Computed values

[HSE06] Sr3SeO6 in P21/c: calculated least direct gap = 4.82 eV, calculated band gap with spin-orbit coupling = 4.75 eV
[r2SCAN+rVV10] Ga2Ca3Cl8 in C2/m: calculated least direct gap = 4.43 eV
[HSE06] AlInSr2O5 in Cmc21: calculated least direct gap = 4.43 eV, calculated band gap with spin-orbit coupling = 4.43 eV
[HSE06] AuCeBaSe2S in Cmcm: calculated least direct gap = 2.36 eV
[HSE06] RbMgAuS2 in Cmme: calculated least direct gap = 2.95 eV, calculated band gap with spin-orbit coupling = 2.76 eV, calculated least direct gap with spin-orbit coupling = 2.77 eV
[HSE06] IrAg3Br2F6 in C2/m: calculated least direct gap = 0.44 eV
[HSE06] ZnBe2Se3 in Cc: calculated least direct gap = 3.83 eV, calculated band gap with spin-orbit coupling = 3.40 eV, calculated least direct gap with spin-orbit coupling = 3.82 eV
[HSE06] NpIn2SbO8 in Cmmm: calculated least direct gap = 3.25 eV
[HSE06] C14H12CoN2O10 in P-1: calculated least direct gap = 2.76 eV
[HSE06] AgFr4Br3 in Cmmm: calculated least direct gap = 2.64 eV, calculated band gap with spin-orbit coupling = 2.31 eV, calculated least direct gap with spin-orbit coupling = 2.60 eV
[GW (G₀W₀@r2SCAN)] In2Zn5S8 in I-4m2: calculated least direct gap = 2.96 eV, quasiparticle weight at valence top = 0.77, quasiparticle weight at conduction bottom = 0.81, calculated band gap with spin-orbit coupling = 2.95 eV, calculated least direct gap with spin-orbit coupling = 2.95 eV; vs expt.: In2Zn5S8 (P3m1): band gap = 2.88 eV (powder, diffuse reflectance); In2Zn5S8 (hexagonal): band gap = 2.84 eV
[HSE06] ThOsH6 in R-3m: calculated least direct gap = 3.69 eV, calculated band gap with spin-orbit coupling = 3.13 eV, calculated least direct gap with spin-orbit coupling = 3.61 eV
[HSE06] Bi4Au3Sm3 in I-43d (remark: 4f levels left out): calculated least direct gap = 0.85 eV
[HSE06] C16H24CoN2O14S2 in P-1: calculated least direct gap = 2.34 eV
[r2SCAN+rVV10] C12H25NO5 in P1: calculated least direct gap = 5.38 eV
[HSE06] CeCmV2O8 in I-4m2: calculated least direct gap = 1.86 eV
[HSE06] In2CuPSe2 in I-4m2: calculated least direct gap = 0.82 eV, calculated band gap with spin-orbit coupling = 0.76 eV, calculated least direct gap with spin-orbit coupling = 0.76 eV
[HSE06] InNaCl3 in R3: calculated least direct gap = 3.57 eV, calculated band gap with spin-orbit coupling = 3.43 eV
[HSE06] Sr3UO6 in P21/c: calculated least direct gap = 4.17 eV, calculated band gap with spin-orbit coupling = 3.81 eV, calculated least direct gap with spin-orbit coupling = 3.85 eV
[r2SCAN+rVV10] GaBa3Sb3 in Pnma: calculated least direct gap = 0.07 eV, calculated band gap with spin-orbit coupling = 0.14 eV
[r²SCAN] AlAgGeO4 in I-4: calculated least direct gap = 2.56 eV
[HSE06] C8H12N6O4 in P21/c: calculated least direct gap = 6.47 eV, calculated band gap with spin-orbit coupling = 6.47 eV
[HSE06] C20H12F6O4 in P-1: calculated least direct gap = 3.09 eV, calculated band gap with spin-orbit coupling = 3.09 eV
[HSE06] AlKAs2O7 in P-1: calculated least direct gap = 5.52 eV, calculated band gap with spin-orbit coupling = 5.45 eV